DFT results

compound & space group & case & functional & remark & result & measured \\
\hline
AlAuCl$_4$ & R-3m & - & rVV10 & - & energy of formation -0.68 eV/atom & - \\
ordered AlP$_{0.75}$As$_{0.25}$ & Cm & uniaxial strain ε = -2.4% along [010] & r2SCAN & - & mean electron mass 0.32 m_e & - \\
Al$_2$PBr & R-3m & - & PET-OMat-S (machine-learned potential) & - & volume 20.9 Å³/atom & - \\
ordered AlP$_{0.5}$Sb$_{0.5}$ & P3m1 & same cell size and shape as Ga$_2$PSb & r2SCAN & - & computed band gap 0.74 eV & - \\
ordered AlSe$_{0.5}$S$_{0.5}$ & P3m1 & - & PBE+D3(BJ) & - & volume 22.9 Å³/atom & - \\
Hg3STe2 & P3m1 & - & PBE+D3 & - & bulk modulus 42 GPa & - \\
AlAs & Pa-3 & - & MACE-MPA-0 (machine-learned potential) & - & bulk modulus 62 GPa & AlAs (F-43m): bulk modulus 77.2 GPa \\
Co$_2$CuGe$_2$ & Pmma & - & PBE & - & computed band gap 0.00 eV & - \\
wurtzite indium monoantimonide & - & - & PET-OMat-S (machine-learned potential) & - & energy of formation -0.11 eV/atom & InSb (F-43m): formation enthalpy -30.5 kJ/mol (298.15 K) \\
cubic CsPbF3 & Pm-3m & - & PBEsol & without LO-TO splitting & top optical phonon 161 cm-1 & - \\
ordered Mg$_{0.5}$Zn$_{0.5}$O & Pm & under biaxial strain of +1% in the (010) plane & PBEsol & - & longest distance from Zn to its first shell of neighbours 2.007 Å; strain normal to the (010) plane -1.031 % & - \\
Nb$_2$SnSrO$_6$ & P4/mmm & - & MACE-MPA-0 (machine-learned potential) & without LO-TO splitting & top optical phonon 546 cm-1 & - \\
InYTe3 & Cc & - & HSE06@PBE & - & computed smallest direct gap 1.289 eV & - \\
RuCr$_3$CN$_3$ & P3m1 & - & PBE & doubtful: it includes the strain energy of another functional's geometry & energy of formation -0.16 eV/atom & - \\
ordered W$_{0.5}$Mo$_{0.5}$Ge$_{0.5}$Si$_{1.5}$ & Amm2 & uniaxial strain ε = +3% along [100] & MACE-MPA-0 (machine-learned potential) & - & energy relative to the unstrained cell 18.30 meV/atom; uniaxial stress, positive in tension 13.66 GPa & - \\
rock-salt scandium(III) nitride & - & - & PBEsol & - & volume 11.1 Å³/atom & volume 10.94 Å³/atom (diffraction) \\
NiCoLa$_2$Se$_6$ & R-3 & - & PBE & - & energy of formation -1.03 eV/atom & - \\
Pt$_2$PdCoGe$_2$Si$_2$ & I4mm & under biaxial strain of +0.5% in the (001) plane & LAK & - & density of states within about 0.2 eV of the Fermi level 0.187 states/eV per atom & - \\
ordered Ge$_{0.5}$Si$_{0.5}$O$_2$ & Cmmm & - & GW (G0W0@PBE) & - & computed smallest direct gap 5.173 eV & - \\
TaPtNi2Si4 & Pm & - & PBEsol & - & volume 13.4 Å³/atom & - \\
SnMoSe4 & P-6m2 & - & LDA & - & density of states within about 0.2 eV of the Fermi level 0.339 states/eV per atom & - \\
ZrCoH$_3$ & Cmcm & ferromagnetic order & MS2 & doubtful & net moment 0.29 μB/atom & - \\
WSSe & - & nanosheet, +3.2% equibiaxial in-plane strain & PBEsol+SOC & - & mean electron mass 0.36 m_e & - \\
sodium zinc orthosilicate & C222$_1$ & - & MACE-MPA-0 (machine-learned potential) & without LO-TO splitting & top optical phonon 909 cm-1 & - \\
PbCa$_3$F$_8$ & Cmmm & - & PBE & - & longest distance from Pb to its first shell of neighbours 2.543 Å & - \\
Ga2TeSe & Fmmm & +1% biaxial strain in the (001) plane & PET-OMAD-S (machine-learned potential) & - & energy relative to the unstrained cell 1.163 meV/atom; mean in-plane stress, positive in tension 0.756 GPa & - \\
GaAlSb2 & P3m1 & -0.75% uniaxial strain along [11-20] & revTPSS & - & computed band gap 0.42 eV & - \\
YSn2 & Fd-3m & - & r2SCAN & - & density of states within about 0.2 eV of the Fermi level 0.816 states/eV per atom & - \\
ordered NiSn$_{0.75}$Si$_{0.25}$ & Pm & - & MACE-MPA-0 (machine-learned potential) & - & shear modulus (Hill average) 33.59 GPa; Young's modulus (Hill average) 90.45 GPa; Poisson's ratio (Hill average) 0.346; longitudinal speed of sound in a polycrystal 4.186 km/s; transverse speed of sound in a polycrystal 2.029 km/s; elastic Debye temperature 270.8 K & - \\
ScGe$_2$SbS$_5$ & - & nanosheet, uniaxial ε = +2% along the shortest lattice translation & PBE & - & energy relative to the unstrained cell 1.620 meV/atom; uniaxial stress, positive in tension 2.462 N/m & - \\
NaSb & P4/mmm & same cell size and shape as NaPb & PBE & - & lowest optical phonon at the zone centre (negative if imaginary) 90.70 cm⁻¹ & - \\
Zn$_3$Cd$_3$S$_5$Se & Cm & - & PBEsol & - & hole mass (harmonic mean over directions) 0.327 m_e & - \\